DFT results

r²SCAN predicts that La2CeAs3 (space group P-3m1) has a ρ of 6.08 g/cm³, a formation energy with respect to competing phases of 0 meV atom⁻¹, a cohesive energy Ec of 5.22 eV atom⁻¹ and a DOS(EF) of 0.43 per eV per atom.
r²SCAN+U predicts that CrAs2O7 (space group P21/c) has a calculated electronic band gap of 1.04 eV.
HSE06 gives K2Be(SO4)2 (space group P1) an E_f of -1.89 eV atom⁻¹. In the lab, K2Be(SO4)2 (phase not stated) shows a formation enthalpy of -2672.3 kJ/mol (298 K).
HSE06 gives KLi2H3S3 (space group Cm) a calculated electronic band gap of 4.49 eV.
r²SCAN gives LaYNiMnO6 (space group P-1) a V/N of 11.2 Å^3/atom.
PBE gives Tl4HfS4 (space group I41/a) a V/N of 33.8 Å^3/atom. In experiments on Tl4HfS4 (P-1), the volume is 26.25 Å³/atom (296 K, diffraction).
r²SCAN+rVV10 predicts that MnBeAs (space group P4/nmm) has a largest atomic magnetic moment of 3.90 μ_B, a saturation magnetization of 1.15 T, a modulus of the electron spin polarization P(EF) of 53 % and an energy of the lowest non-ferromagnetic order relative to the ferromagnetic state of 26 meV per magnetic atom.
r²SCAN gives SmPd6In (space group I4/mmm) a V/N of 16.9 Å^3/atom.
r²SCAN+rVV10 predicts that LuAuSe2 (space group P21/c) has a net spin moment of 0.00 μ_B/atom.
r²SCAN0 predicts that LiB3O5 (space group P1) has a V/N of 7.9 Å^3/atom. In experiments on LiB3O5 (Pna21), the volume is 8.97 Å³/atom (248 K, diffraction).
PBE predicts that NaI (space group Fm-3m) has a bulk elastic modulus of 15 GPa. Experiment gives it a bulk modulus of 15.1 GPa (rocksalt, 293 K).
PBE predicts that CsLi2Sb (space group Pmmn) has a net spin moment of 0.00 μ_B/atom.
r²SCAN gives PdAuSn3Bi3 (space group R3m) an E_f of -0.10 eV atom⁻¹.
r²SCAN+U predicts that Cs4Co3O8 (space group P-4) has a ρ of 4.64 g/cm³ and a formation energy with respect to competing phases of 158 meV atom⁻¹.
r²SCAN predicts that CuMn2O5(OH) (space group Pmn21) has a V/N of 8.5 Å^3/atom.
r²SCAN predicts that CaMgPb (space group Pnma) has a net spin moment of 0.00 μ_B/atom.
PBE predicts that BaMg2Sb2 (space group P-3m1) has a ρ of 4.34 g/cm³, a formation energy with respect to competing phases of -117 meV atom⁻¹ and a cohesive energy Ec of 2.84 eV atom⁻¹. In experiments on it, the density is 4.47 g/cm³ (Al2CaSi2 type, X-ray density).
PBE predicts that Li3TlI4 (space group Pmn21) has an E_f of -1.07 eV atom⁻¹.
an optimally tuned hybrid with spin-orbit coupling predicts that Ca4LaSbTe4 (space group I4/m) has a calculated electronic band gap of 1.33 eV.
optB86b-vdW predicts that SnP2F2 (space group Pm) has a calculated electronic band gap of 0.76 eV.
HSE06+D3 gives AlO(OH) (space group R3m) a net spin moment of 0.00 μ_B/atom.
r²SCAN+U gives CaFe2O4 (space group I-4) a ρ of 3.36 g/cm³ and a formation energy with respect to competing phases of 110 meV atom⁻¹. As measured, CaFe2O4 (Pnma) has a density of 4.81 g/cm³.
r²SCAN+U gives Li4Ni2Cr3O9 (space group C2) an E_f of -2.06 eV atom⁻¹.
r²SCAN gives 1T-ZrS2 a calculated direct band gap of 2.00 eV.